DFT results

compound  symmetry  case  functional  remark  volume [Å³/atom]  experiment
Ag$_2$CuSn  P3m1  -  DFT-LDA  -  17.0  -
Ca$_2$TiPbO$_6$  P4/mmm  -  MACE-MPA-0 (machine-learned potential)  -  13.6  -
Li2BiVO6  P4/m  at 6 GPa  PET-OMAD-S (machine-learned potential)  -  10.6  -
Ge$_5$SiN$_8$  F$\bar{4}$3m  [001] axis strained uniaxially by +1.5%  PET-MAD-S 1.6 (machine-learned potential)  -  9.6  -
Li$_2$PbTeO$_6$  R3  -  DFT-LDA  -  10.6  -
GaAlP$_2$  P3m1  [11$\bar{2}$0] axis strained uniaxially by -3%  PBE+D3(BJ)  -  19.9  -
HfSiGe$_2$  P3m1  -  DFT (PBE)  -  25.5  -
Fe$_5$Co$_2$Pt$_2$Ni  P4/mmm  -  SevenNet-l3i5 (machine-learned potential)  doubtful: it relaxed to a cell whose proportions differ from the given one's by over 8%  12.3  -
Hf$_3$Zr$_2$O$_{10}$  I4/mmm  +3% biaxial strain parallel to (001)  MACE-MPA-0 (machine-learned potential)  -  11.7  -
cubic double perovskite Ba$_2$CaOsO$_6$  -  at 12 GPa  DFT (PBE)  -  13.8  Ba2CaOsO6 (Fm-3m) at ambient pressure: volume 14.60 Å³/atom (diffraction)
WS2  P63/mmc  -  DFT-LDA  -  17.2  volume 17.68 Å³/atom (diffraction)
Zn$_6$SeS$_2$Te$_3$  P31m  -  Stillinger-Weber (force field)  -  24.7  -
ScIn3N4  Pm-3m  -3% biaxial strain in the (001) plane  DFT (PBE)  -  12.5  -
Mn$_2$ZrTiO$_6$  R3  -1.5% biaxial strain parallel to (0001)  SevenNet-0 (machine-learned potential)  -  11.8  -
A-type gadolinium sesquioxide  -  -1% biaxial strain parallel to (0001)  SevenNet-l3i5 (machine-learned potential)  -  14.4  unstrained Gd2O3 (Ia-3): volume 15.70 Å³/atom (diffraction)
TaSi$_2$C$_2$Sn  Imm2  -  MACE-MPA-0 (machine-learned potential)  -  14.8  -
Al$_2$SbAs  P$\bar{4}$m2  -  DFT (PBEsol)  -  26.7  -
SnPb$_4$S$_4$Se  R3m  -  rev-vdW-DF2  -  26.7  -
Sr$_2$HfFeO$_6$  Fm$\bar{3}$m  spin-restricted  DFT (r2SCAN)  -  12.1  -
In$_4$PSb$_3$  P3m1  -  PET-OMAD-S (machine-learned potential)  -  32.2  -
CsCl-type AgLi  Pm$\bar{3}$m  -  DFT (PBE)  -  16.1  volume 15.90 Å³/atom (diffraction)
Sn3SiO8  R-3  +3% biaxial strain in the (10-10) plane  PET-OMat-S (machine-learned potential)  -  10.8  -
Ni3Cu3Sn2  R-3m  at 5 GPa  PET-OMat-S (machine-learned potential)  -  13.2  -
alpha-tungsten silicide  -  -  DFT (r2SCAN)  -  13.4  volume 13.48 Å³/atom (diffraction)
HfZrSi$_2$O$_8$  I$\bar{4}$m2  +1% biaxial strain parallel to (110)  MACE-MPA-0 (machine-learned potential)  -  11.3  -
Ag$_3$CdNiSe$_4$  P$\bar{4}$3m  AFM, alternating (111) planes  DFT (PBE)  -  25.3  -
MgZnSi$_2$N$_4$  Pc  at 20 GPa  PET-MAD-S 1.6 (machine-learned potential)  -  9.6  -
Mo3ReS6Se2  P-6m2  -  PBE+D3(BJ)  -  17.9  -
VNbC2  R-3m  -  PET-OMAD-S (machine-learned potential)  -  9.9  -
HfNb2TiO8  Pmm2  -  DFT (PBEsol)  -  10.3  -
WSTe  P$\bar{3}$m1  -1.5% biaxial strain parallel to (0001)  DFT-LDA  -  19.9  -
BaCaSb$_4$O$_{12}$  P$\bar{3}$1m  -  MACE-MPA-0 (machine-learned potential)  -  15.1  -